DFT results

formula  symmetry  case  functional  remark  theoretical band-gap energy [eV]  experiment
HfTaB2  P4/mmm  -  LDA  -  0.00  -
B1 yttrium mononitride  -  (001) slab, film thickness 12.1 Å  LDA  doubtful: the gap is so narrow that the bands may be crossed or inverted  0.09  bulk YN (Fm-3m): band gap = 1.5 eV
Ga4AlP2As3  No. 119  (100) slab, film thickness 3.9 Å  PBE  -  1.64  -
wurtzite cadmium(II) selenide  No. 186  (10-10) slab, film thickness 3.8 Å  HSE06+D3(BJ)  -  2.60  bulk CdSe (hexagonal, P63mc): band gap = 1.74 eV
In2SeS  No. 160  -  PBE+D3(BJ)  -  0.55  -
Sn2Si3C4Ge  P3m1  (11-20) surface, 3.4 Å film  r²SCAN  -  1.05  -
niobium disulphide (NbS2)  No. 194  atomically thin sheet, layer count 4  PBE  -  0.00  bulk NbS2 (P63/mmc): band gap = 0 eV (a metal, no gap)
Cd3WN4  No. 31  -  GLLB-SC  -  2.23  -